Experiment gives CO2 (alpha-CO2 (cubic), Pa-3) a highest zone-centre phonon of 2344 cm⁻¹ (film, 65 K, infrared transmission spectroscopy). HSE06+D3 predicts that CO₂ (carbon dioxide) (Pnma, orthorhombic) (at 2 GPa) (remark: without LO-TO splitting) has a maximum zone-center phonon frequency (no LO-TO splitting) of 2492 1/cm.

GGA-PBEsol predicts that NaO₂Cl (Cmcm, orthorhombic) (remark: without LO-TO splitting) has a maximum zone-center phonon frequency (no LO-TO splitting) of 804 1/cm.

GGA-PBEsol gives Mg₃TeSe₂ (Immm, orthorhombic) (remark: without LO-TO splitting) a maximum zone-center phonon frequency (no LO-TO splitting) of 258 1/cm.

MACE-MPA-0 (machine-learned potential) gives Ba₂Lu₂O₅ (C2/m, monoclinic) (remark: without LO-TO splitting) a maximum zone-center phonon frequency (no LO-TO splitting) of 569 1/cm.

GGA-PBEsol predicts that ZrRu3Ge2Si2 (Pm) (remark: without LO-TO splitting) has a maximum zone-center phonon frequency (no LO-TO splitting) of 400 1/cm.

GGA-PBEsol predicts that Ti₃MoGa₂ (Cmmm, orthorhombic) (remark: without LO-TO splitting) has a maximum zone-center phonon frequency (no LO-TO splitting) of 317 1/cm.

PET-MAD-S 1.6 (machine-learned potential) gives Al₄BPAs₄ (Imm2, orthorhombic) (remark: without LO-TO splitting) a maximum zone-center phonon frequency (no LO-TO splitting) of 593 1/cm.

PBEsol+D3(BJ) gives CsCuBr₂ (P4/nmm, tetragonal) (remark: without LO-TO splitting) a maximum zone-center phonon frequency (no LO-TO splitting) of 204 1/cm.

PET-OMAD-S (machine-learned potential) gives Ga6Al2N5Sb3 (R3m) (remark: without LO-TO splitting) a maximum zone-center phonon frequency (no LO-TO splitting) of 689 1/cm.

MACE-MPA-0 (machine-learned potential) predicts that Sn₅C₄O (R3̄m, rhombohedral) (remark: without LO-TO splitting) has a maximum zone-center phonon frequency (no LO-TO splitting) of 388 1/cm.

PET-OMAD-S+D3(BJ) (machine-learned potential) gives LiInGeS4 (I-4) (remark: without LO-TO splitting) a maximum zone-center phonon frequency (no LO-TO splitting) of 414 1/cm.

r²SCAN predicts that Sc4CoCu3 (P4/mmm) (remark: without LO-TO splitting) has a maximum zone-center phonon frequency (no LO-TO splitting) of 275 1/cm.

PET-OMAD-S (machine-learned potential) predicts that Na₂TeCl₄Br₂ (I4/mmm, tetragonal) (remark: without LO-TO splitting) has a maximum zone-center phonon frequency (no LO-TO splitting) of 289 1/cm.

SevenNet-l3i5 (machine-learned potential) predicts that Rh8Fe (I4/mmm) (remark: without LO-TO splitting) has a maximum zone-center phonon frequency (no LO-TO splitting) of 200 1/cm.

HSE06+D3(BJ) gives C₂N₂Se (Cmce, orthorhombic) (at 8 GPa) (remark: without LO-TO splitting) a maximum zone-center phonon frequency (no LO-TO splitting) of 2359 1/cm.

SevenNet-l3i5 (machine-learned potential) gives Mn3S2Te (P63mc) (remark: without LO-TO splitting) a maximum zone-center phonon frequency (no LO-TO splitting) of 285 1/cm.

r²SCAN gives Ca₂LuNi₇P₃ (I4̄m2, tetragonal) (remark: without LO-TO splitting) a maximum zone-center phonon frequency (no LO-TO splitting) of 406 1/cm.

PET-OMat-S (machine-learned potential) predicts that Ni2Ag4Cu3Sn3 (P3m1) (remark: without LO-TO splitting) has a maximum zone-center phonon frequency (no LO-TO splitting) of 173 1/cm.

rVV10 gives C₅F₂BrI₂N (P2₁/c, monoclinic) (remark: without LO-TO splitting) a maximum zone-center phonon frequency (no LO-TO splitting) of 1522 1/cm.

PET-OMat-S (machine-learned potential) gives Y₂IrCo₃ (R3̄m, rhombohedral) (remark: without LO-TO splitting) a maximum zone-center phonon frequency (no LO-TO splitting) of 236 1/cm.

GGA-PBEsol predicts that FeCoNi₆ (P4/mmm, tetragonal) (remark: without LO-TO splitting) has a maximum zone-center phonon frequency (no LO-TO splitting) of 288 1/cm.

SevenNet-l3i5+D3(BJ) (machine-learned potential) predicts that Zn₄SnGeO₈ (C2/m, monoclinic) (remark: without LO-TO splitting) has a maximum zone-center phonon frequency (no LO-TO splitting) of 639 1/cm.

In the lab, MgGeO3 (Pbca) shows a highest zone-centre phonon of 903 cm⁻¹ (powder, micro-Raman spectroscopy). rigid-ion Morse (force field) predicts that orthopyroxene magnesium metagermanate (remark: without LO-TO splitting) has a maximum zone-center phonon frequency (no LO-TO splitting) of 1030 1/cm.

PET-MAD-S 1.6 (machine-learned potential) predicts that LiAgC₂N₂ (R3̄m, rhombohedral) (remark: without LO-TO splitting) has a maximum zone-center phonon frequency (no LO-TO splitting) of 2223 1/cm.